Simulation summary

When unstrained Sb2Se3 (orthorhombic, Pnma) is measured, the smallest direct gap is 1.17 eV (298 K). GW (G0W0 from HSE06) predicts that orthorhombic Sb2Se3 [Pnma] (-2% biaxial strain in the (010) plane) has a theoretical minimum direct band gap of 1.421 eV.
HSE06 predicts that scheelite-type SrMoO4 [I41/a] (+4.5% biaxial strain in the (100) plane, other dimensions held) has a theoretical minimum direct band gap of 5.221 eV.
Experiment gives MgZnO2 (alloy, P63mc) a band gap of 4.5 eV (film). HSE06 gives MgZnO2 [P4/nmm] (at 8 GPa) a theoretical minimum direct band gap of 5.027 eV.
M11 gives ZnMg3Se4 [P-43m, #215] a theoretical minimum direct band gap of 7.601 eV.
DD-RSH-CAM+SOC gives AlGaIn2S4 [I-4, #82] a theoretical minimum direct band gap of 2.599 eV.
HSE06 predicts that GaIn5P5As [P3m1, #156] (+2% biaxial strain in the (11-20) plane, other dimensions held) has a theoretical minimum direct band gap of 0.662 eV.
LDA predicts that In4SrBaS4Se4 [C222, #21] (at 4 GPa) has a theoretical minimum direct band gap of 2.006 eV.
Experimentally, unstrained CrSi2 (P6222) has a smallest direct gap of 0.67 eV (optical absorption). rev-vdW-DF2 predicts that CrSi2 [Fddd, #70] (+3% biaxial strain in the (001) plane) has a theoretical minimum direct band gap of 0.605 eV.